* HfSiC2 (space group P6_3mc, No. 186): LDA computed minimum direct band gap 1.016 eV
* Zr4HfO10 (space group Immm, No. 71): HSE06 computed minimum direct band gap 5.136 eV
* NaAlS2 (space group I4_1/amd, No. 141): GW (G₀W₀@PBE) computed minimum direct band gap 3.730 eV
* zinc-blende GaN, +0.75% [001] uniaxial strain: GW (G₀W₀@PBE) computed minimum direct band gap 2.381 eV; vs lab value: unstrained GaN (zincblende, F-43m): band gap 3.3 eV (direct)
* BaSnTi2O6 (space group Amm2, No. 38): WC computed minimum direct band gap 2.065 eV
* Lu2TaNbO8 (space group C2): B3LYP computed minimum direct band gap 5.672 eV
* Cu2InGaO4 (space group P-3m1, No. 164), at the lattice parameters of Cu2InAlO4: HSE06 computed minimum direct band gap 3.243 eV
* LiInSeTe (space group I212121): HSE06@PBE computed minimum direct band gap 2.101 eV
* Pb2SnZrO6 (space group Fm-3m, No. 225): r2SCAN+rVV10 computed minimum direct band gap 2.976 eV
* WMoO6 (space group P21), -2.25% uniaxial strain along [010], other dimensions held: PW91 computed minimum direct band gap 1.258 eV
* In5AlN6 (space group R3, No. 146), -1.2% biaxial strain parallel to (0001): PBE computed minimum direct band gap 0.185 eV
* ScPb2NbO6 (space group Pmm2, No. 25), +1.5% axial strain along [010] at fixed cross-section: r2SCAN computed minimum direct band gap 2.771 eV; vs lab value: unstrained ScPb2NbO6 (alloy, Pm-3m): band gap 3.2 eV (optical absorption edge)
* Hf3S5Se, two-dimensional structure: HSE06 computed minimum direct band gap 2.041 eV
* Al5PAs4 (space group R3m, No. 160), +3% biaxial strain parallel to (0001): PBE computed minimum direct band gap 1.351 eV
* SnSb2Te4, two-dimensional structure, in-plane strain: +2%, biaxial: PBE computed minimum direct band gap 0.769 eV
* CdPTe3 (space group C2/m, No. 12): HSE06@PBE computed minimum direct band gap 1.184 eV
* MgCd4ZnS6 (space group P3m1, No. 156), +1.2% biaxial strain parallel to (10-10): vdW-DF2 computed minimum direct band gap 1.337 eV
* Cd4SSe2Te (space group P3m1, No. 156), -0.5% biaxial strain parallel to (0001): HSE06 computed minimum direct band gap 0.602 eV
* In3GaS6 (space group R3), -3% biaxial strain in the (0001) plane: HSEsol computed minimum direct band gap 1.548 eV
* HfS2 (space group Pa-3, No. 205): LDA computed minimum direct band gap 0.516 eV
* AuLi5Cl6 (space group R3, No. 146): PBE0@PBE computed minimum direct band gap 4.739 eV
* CO2 (space group P6_3/mmc, No. 194): PBEsol computed minimum direct band gap 3.959 eV
* RbAgBr2 (space group P-3m1, No. 164): HSE06+D3(BJ) computed minimum direct band gap 3.680 eV
* PtOSe (space group P3m1, No. 156): HSE06+SOC computed minimum direct band gap 1.503 eV